Cr3Ir13 (Amm2) by hybrid DFT (HSE06) -> cell volume per atom 13.9 Å^3/atom
CaMnSb$_{2}$ (P4/nmm, tetragonal) by hybrid DFT (HSE06) -> max. atomic spin moment m$_{s}$ 4.300 μB
Gd$_{4}$SnPTe$_{2}$ (Cmmm, orthorhombic), P2/m ordering, 62% unlike pairs by hybrid DFT (HSE06) -> calculated bandgap 0.00 eV
Cu$_{2}$ZnBr$_{2}$I$_{2}$ (P1, triclinic) by DFT (r2SCAN) -> bulk modulus K 25 GPa
Mg$_{6}$SnAl (P4/mmm, tetragonal), (100) plane strained biaxially by +1.5% by SevenNet-0 (machine-learned potential) -> cell volume per atom 22.1 Å^3/atom
ScAuPb$_{5}$ (P4/mmm, tetragonal) by hybrid DFT (HSE06) -> enthalpy of formation -0.03 eV/atom
Ag3Co5 (Pmm2) by DFT (r2SCAN) -> mean density of states in a window of roughly ±0.2 eV centred on E$_{F}$ 0.687 states/eV per atom, spin polarization near the Fermi level -63.07 %, max. atomic spin moment m$_{s}$ 1.994 μB
GeClI (Pnma) by rev-vdW-DF2 -> conduction-band effective mass 0.42 m0
NbAu$_{5}$ (Cmmm, orthorhombic) by PET-OMat-S (machine-learned potential) -> cell volume per atom 18.0 Å^3/atom
La2RhIn4Ge2 (I4/mmm), on the lattice of La2RhAl4Ge2 by hybrid DFT (HSE06) -> mean density of states in a window of roughly ±0.2 eV centred on E$_{F}$ 0.286 states/eV per atom
RbNiO6I (P312), at 6 GPa by DFT-PBEsol -> onset of the high-absorption region (α ≥ 10/μm) 1.644 eV, spectral reflectance at 589 nm 20.64 %, refractive index at 589 nm 2.372
MnGe$_{4}$Se$_{5}$ (I4, tetragonal) by DFT-PBEsol (remark: not the ground state; doubtful: the gap is so narrow that the bands may be crossed or inverted) -> calculated bandgap 0.12 eV
AgAuSn (F-43m) by vdW-DF3-opt1 (remark: without LO-TO splitting) -> ω$_{max}$(Γ) 139 cm⁻¹
NiNbO$_{3}$ (R$\bar{3}$c, rhombohedral) by PET-OMat-S (machine-learned potential) -> G$_{VRH}$ 70.18 GPa, modulus of elasticity (Hill average) 187.3 GPa, elastic constant C$_{11}$ 299.3 GPa, elastic constant C$_{12}$ 142.9 GPa, elastic constant C$_{13}$ 152.2 GPa, elastic constant C$_{33}$ 223.3 GPa
Na$_{2}$CuSnCl$_{6}$ (R3, rhombohedral), under 2 GPa by LAK -> mean density of states in a window of roughly ±0.2 eV centred on E$_{F}$ 0.208 states/eV per atom
KPF$_{6}$ (R$\bar{3}$, rhombohedral) by evGW0@r2SCAN -> calculated direct gap E$_{g}$,dir 13.13 eV
ZrNbSnS$_{6}$ (P3m1, trigonal) by rev-vdW-DF2 -> mean density of states in a window of roughly ±0.2 eV centred on E$_{F}$ 0.308 states/eV per atom
NaFeP (P4/nmm, tetragonal) by PBEsol+DMFT -> max. long-lived d moment (PM state) 0.228 μB, largest unscreened (instantaneous) d-shell local moment 1.718 μB, mass enhancement factor 1.384
Xe (P6$_{3}$/mmc, hexagonal), under 1.5 GPa by PET-OMat-S+D3(BJ) (machine-learned potential) -> cell volume per atom 47.4 Å^3/atom
SiO2 (P212121) by non-SCC DFTB (tight binding) -> cell volume per atom 13.5 Å^3/atom [experimental value: SiO2 (P3221): volume = 12.55 Å³/atom (diffraction)]
beta-MoNi$_{4}$, (110) plane strained biaxially by -1% by PET-OMAD-S (machine-learned potential) -> cell volume per atom 11.1 Å^3/atom [experimental value: unstrained MoNi4 (I4/m): volume = 11.66 Å³/atom (diffraction)]
TaV$_{2}$Cr$_{4}$Mo (Pmmm, orthorhombic) by hybrid DFT (HSE06) -> enthalpy of formation 0.54 eV/atom
HfCoGe (Pnma, orthorhombic), uniaxial strain ε = +1.5% along [010] by PET-OMAD-S (machine-learned potential) -> cell volume per atom 14.8 Å^3/atom
FeO (P63/mmc), spins up-up-down by DFT (r2SCAN) -> calculated bandgap 0.00 eV
FeAuSb$_{4}$ (P2/m, monoclinic) by WC -> cell volume per atom 22.8 Å^3/atom
SrNi$_{2}$Ga$_{2}$ (P4/nmm, tetragonal) by HISS -> cell volume per atom 17.6 Å^3/atom
BaSb$_{3}$ (P2$_{1}$/c, monoclinic), (001) plane strained biaxially by -3.6% by DFT (r2SCAN) -> cell volume per atom 36.0 Å^3/atom
MgMnRhPt (F$\bar{4}$3m, cubic) by HSEsol (remark: without LO-TO splitting) -> ω$_{max}$(Γ) 313 cm⁻¹
LaCuO$_{3}$ (Ama2, orthorhombic) by DFT-PBEsol (remark: without LO-TO splitting) -> ω$_{max}$(Γ) 650 cm⁻¹
hexagonal close-packed Lu, uniaxial strain ε = +0.75% along [11$\bar{2}$0] by hybrid DFT (HSE06) -> cell volume per atom 30.7 Å^3/atom [experimental value: unstrained Lu (P63/mmc): volume = 29.50 Å³/atom (diffraction)]
MgCd2ZnS4 (P-42m) by PET-MAD-S 1.6 (machine-learned potential) -> G$_{VRH}$ 20.95 GPa, modulus of elasticity (Hill average) 56.63 GPa, elastic constant C$_{11}$ 79.26 GPa, elastic constant C$_{12}$ 54.96 GPa, elastic constant C$_{13}$ 56.24 GPa, elastic constant C$_{33}$ 79.78 GPa
CrMoO$_{6}$ (P4/mmm, tetragonal) by SevenNet-l3i5 (machine-learned potential) (remark: without LO-TO splitting) -> ω$_{max}$(Γ) 702 cm⁻¹